Calculated properties

With r2SCAN+U, we obtain for Cu2As2O7 in C2/c a G-modulus of 39 GPa and a Young's modulus of elasticity of 99 GPa. With r2SCAN+rVV10, we obtain for NaCl-type SnS a G-modulus of 34 GPa and a Young's modulus of elasticity of 86 GPa. When SnS (Pnma) is measured, the shear modulus is 23.1 GPa (at room temperature, from the speeds of sound, on a sintered polycrystal) and the Young's modulus is 39.6 GPa (ultrasonic pulse echo). Calculations on In3Se4 in R-3m with r2SCAN+rVV10 yield a G-modulus of 20 GPa and a Young's modulus of elasticity of 51 GPa. Calculations on Ti3WGe4Sb2Te2 in P4mm, #99 with r²SCAN yield a G-modulus of 74 GPa and a Young's modulus of elasticity of 182 GPa. Calculations on Sc3HfN4 in Cmmm, #65 with r²SCAN yield a G-modulus of 181 GPa and a Young's modulus of elasticity of 430 GPa. Calculations on Sc10Ru2Sn5 in Cm, #8 with r²SCAN yield a G-modulus of 37 GPa and a Young's modulus of elasticity of 96 GPa. Calculations on ZnMo2O4 in C2/m, #12 with r2SCAN+U yield a G-modulus of 33 GPa and a Young's modulus of elasticity of 88 GPa. With r2SCAN+rVV10, we obtain for ZnAl2SnP4 in I-4, #82 a G-modulus of 47 GPa and a Young's modulus of elasticity of 120 GPa. Calculations on TiRu4AlGe2 in I4/mmm, #139 with r²SCAN yield a G-modulus of 111 GPa and a Young's modulus of elasticity of 290 GPa. With r²SCAN, we obtain for Pb2Ti3O8 in Pbam, #55 a G-modulus of 19 GPa and a Young's modulus of elasticity of 46 GPa. With r2SCAN+rVV10, we obtain for RbPt2IrSe6 in C2/m a G-modulus of 16 GPa and a Young's modulus of elasticity of 42 GPa. With r²SCAN, we obtain for TiTaW3Cd in P4/nmm, #129 a G-modulus of 89 GPa and a Young's modulus of elasticity of 228 GPa.